First-principles data

ordered KCd0.5Zn0.5As (P-6m2) by WC -> mean atomic volume 27.7 A^3/atom
MgCo6Si4Ge2 (P3m1), (0001)-plane biaxial strain: +2%, cell clamped out of plane by PBEsol -> mean NN distance 2.364 angstrom, shortest Ge–neighbor distance in the first coordination shell 2.383 angstrom, first-shell Ge bond distance (max.) 2.605 angstrom
L12-ordered PtFe3 by PW91 -> net magnetic moment μ 2.12 μ_B/atom [measured: saturation moment per atom 2.24 μB (Cu3Au type, 0 K, ordered state)]
SrNbO3 (Pnma), +1.2% shear strain between [010] and [100] by PBE -> density of states N(E) averaged over approximately E_F ± 0.4 eV 0.271 states/eV per atom, energy relative to the unstrained structure 0.398 meV per atom, shearing stress 0.797 GPa
B2 ScRu, +3% strain along [110], no Poisson relaxation by AM05+SOC -> calculated band gap 0.00 eV
HgTe (F-43m), +4.5% shear deformation between [110] and [001] by Stillinger-Weber (force field) -> energy relative to the unstrained structure 3.736 meV per atom, shearing stress 0.770 GPa
InGa5As6 (P3m1), uniaxially strained by -1% along [0001] by PBE+D3(BJ) -> energy relative to the unstrained structure 0.934 meV per atom, stress along the uniaxial loading direction (positive for tension) -1.238 GPa
H2ZnSO5 (P-1), -2.4% biaxial strain in the (100) plane by PBEsol+D3(BJ) -> mean atomic volume 9.0 A^3/atom [measured: unstrained H2ZnSO5 (C2/c): volume 9.83 Å³/atom (diffraction)]
HfPtS2Se2 (P2/m) by PBE+D3(BJ) -> E_form -0.86 eV atom⁻¹
Ba2VRuO6 (Fmmm) by PBE+U -> cell parameter a 7.911 angstrom, b 8.031 angstrom, c lattice constant 8.155 angstrom
Al3Sb2As (I-4m2) by optB88-vdW -> elastic tensor component C13 40.37 GPa, elastic tensor component C33 82.42 GPa, elastic tensor component C44 40.51 GPa
hexagonal Li3P by GLLB-SC -> calculated minimum vertical band gap 3.264 eV
tetragonal MoGe2, +1.2% shear deformation between [100] and [001] by r2SCAN -> density of states N(E) averaged over approximately E_F ± 0.2 eV 0.158 states/eV per atom, avg. Fermi velocity v_F 4.175 10⁵ m/s, energy relative to the unstrained structure 1.080 meV per atom, shearing stress 1.926 GPa
BaPI (Cc), +1.6% biaxial strain parallel to (010) by GLLB-SC -> calculated band gap 1.11 eV
CoZnTe2 (R3m) by LDA -> net magnetic moment μ 0.25 μ_B/atom
In6AlSb7 (R3), fixed Ga6AlSb7 cell by BLYP -> calculated band gap 0.59 eV